1. trigonal AlSCl in P3m1, +1.5% strain along [1$\bar{1}$00], no Poisson relaxation: rVV10 calculated smallest valence-to-conduction band gap at the same k-point 3.427 eV
2. orthorhombic NaCN in Pnma: GW (G0W0 from HSE06) calculated band-gap energy 10.62 eV
3. Cu3S2 in R32: r2SCAN (remark: doubtful) phonon-induced electrical resistivity parallel to the basal plane at 300 K 146.5 μΩ cm, phonon resistivity ρ$_{ph}$ parallel to c at T = 300 K 242.8 μΩ cm, e-ph coupling constant 1.252, electron mean free path at 300 K 1.097 nm
4. trigonal Zr$_{2}$S in P$\bar{3}$m1: HSE12+SOC near-Fermi-level density of states (DOS, window half-width ≈ 0.2 eV) 0.241 states/eV per atom, Fermi velocity averaged over the Fermi surface 5.207 10⁵ m/s
5. NaYSSe in R3m: PET-OMAD-S+D3(BJ) (machine-learned potential) (remark: without LO-TO splitting) highest optical phonon frequency at Γ 270 cm⁻¹
6. 3R-MoS$_{2}$, ε_[0001] = +2%, uniaxial: HSE06+D3(BJ) calculated band-gap energy 1.54 eV
7. hexagonal BaCdGe in P6$_{3}$/mmc: r2SCAN mass per unit volume 5.830 g/cc, avg. NN distance r$_{NN}$ 3.017 Å, unit cell dimension a 4.700 Å, cell length c 9.601 Å, mean bond length between the Cd site and its 3 nearest neighbours 2.713 Å; vs observed: a = 4.701, c = 9.402 Å (diffraction)
8. rhombohedral ordered Sn$_{0.2}$Si$_{0.3}$Ge$_{0.5}$ in R3m: PET-OMAD-S (machine-learned potential) (remark: without LO-TO splitting) highest optical phonon frequency at Γ 378 cm⁻¹
9. hexagonal Mg$_{3}$PtSi$_{3}$Ge$_{2}$ in P$\bar{6}$2m: PET-OMAD-S (machine-learned potential) (remark: without LO-TO splitting) highest optical phonon frequency at Γ 310 cm⁻¹
10. half-Heusler ZrRhSb: PBEsol+DMFT largest long-lived d-shell local moment in the paramagnetic state 0.043 Bohr magnetons, largest instantaneous d-shell moment m$_{inst}$ 1.170 Bohr magnetons
11. orthorhombic Ti$_{2}$GaP in Cmcm: r2SCAN near-Fermi-level density of states (DOS, window half-width ≈ 0.2 eV) 0.523 states/eV per atom
12. trigonal VInAsF$_{6}$ in P3: r2SCAN magnetic moment 0.33 μB/atom
13. orthorhombic Pt$_{3}$Au$_{6}$ZnHg$_{2}$ in Cmm2, +2% biaxial strain parallel to (100): PET-OMat-S (machine-learned potential) cell volume per atom 17.8 Å^3/atom
14. trigonal InGaTe in P3m1, ε_[0001] = -1%, uniaxial: r2SCAN+SOC calculated band-gap energy 0.00 eV
15. trigonal Sc$_{2}$AuGa$_{3}$ in P3m1: OFR2 near-Fermi-level density of states (DOS, window half-width ≈ 0.2 eV) 0.242 states/eV per atom
16. rhombohedral KMg$_{4}$Sb$_{3}$ in R$\bar{3}$m: HSE06 (remark: without LO-TO splitting) highest optical phonon frequency at Γ 309 cm⁻¹
17. rhombohedral Ca$_{2}$Pd$_{3}$Si in R$\bar{3}$m: PBEsol elastic stiffness constant C$_{33}$ 198.3 GPa, elastic stiffness constant C$_{44}$ 25.85 GPa, unscreened plasma energy averaged over polarisation directions 4.047 eV, unscreened plasma energy in the basal plane 3.273 eV, c-axis unscreened plasma energy 5.264 eV, ρ × λ (directional average) 21.05 10⁻¹⁶ Ω m²
18. tetragonal CsRbGeBr$_{4}$ in I4mm: LDA (remark: doubtful) mean electronic dielectric constant ε$_{∞}$ 6.089, isotropically averaged refractive index n(λ → ∞) 2.468
19. monoclinic Ge$_{2}$SnTe$_{3}$S in Cm: PBEsol mass per unit volume 5.841 g/cc, avg. NN distance r$_{NN}$ 2.699 Å, unit cell dimension a 15.27 Å, lattice parameter b 3.942 Å, cell length c 7.021 Å, lattice angle β of the conventional cell 114.0 °
20. rhombohedral SrMgCu$_{2}$ in R$\bar{3}$m: MACE-MPA-0 (machine-learned potential) (remark: without LO-TO splitting) highest optical phonon frequency at Γ 275 cm⁻¹
21. cubic HfFeIrIn in F$\bar{4}$3m, +2.4% biaxial strain parallel to (110): r2SCAN calculated band-gap energy 0.00 eV
22. trigonal BaMg$_{2}$S$_{3}$ in P$\bar{3}$m1: HSE06 calculated smallest valence-to-conduction band gap at the same k-point 3.066 eV, harmonic mean of the directional hole effective masses 0.480 m₀
23. B2 VRu in Pm-3m, +1.5% uniaxial strain along [111]: PBEsol near-Fermi-level density of states (DOS, window half-width ≈ 0.2 eV) 1.610 states/eV per atom, Fermi velocity averaged over the Fermi surface 3.014 10⁵ m/s, strain energy 2.490 meV/atom, σ (uniaxial, tension positive) 4.106 GPa
24. monoclinic ordered AuAlS$_{1.5}$Se$_{0.5}$ in C2, fixed Ag$_{2}$Al$_{2}$S$_{3}$Se cell: r2SCAN (remark: without LO-TO splitting) highest optical phonon frequency at Γ 420 cm⁻¹
25. Zr2NiIn in P4/mmm: HISS (remark: doubtful) near-Fermi-level density of states (DOS, window half-width ≈ 0.2 eV) 0.770 states/eV per atom
26. cubic ScPdSn in F$\bar{4}$3m, fixed ScNiSn cell: vdW-DF3-opt1 calculated band-gap energy 0.00 eV
27. rhombohedral TlAsSe₂ in No. 160, fixed TlAsTe₂ cell: HSE06 calculated smallest valence-to-conduction band gap at the same k-point 1.341 eV
28. rhombohedral B$_{4}$P$_{2}$AsSb in R3m, at 6 GPa: PBEsol cell volume per atom 13.1 Å^3/atom
29. rhombohedral Nb$_{2}$WB$_{6}$ in R$\bar{3}$m: HISS+SOC cell volume per atom 8.9 Å^3/atom
30. trigonal MgCdZnO$_{3}$ in P$\bar{3}$m1, ε_[0001] = -2%, uniaxial: PBEsol lowest optical-branch frequency at the BZ center (negative for an imaginary mode) 60.85 cm⁻¹
31. tetragonal TaO in P4/nmm, +2.4% strain along [001], no Poisson relaxation: optPBE-vdW near-Fermi-level density of states (DOS, window half-width ≈ 0.2 eV) 0.689 states/eV per atom, Fermi velocity averaged over the Fermi surface 3.735 10⁵ m/s
32. MgInAlO4 in R3m: vdW-DF-C09 (remark: doubtful: it includes the strain energy of another functional's geometry) heat of formation -2.71 eV atom⁻¹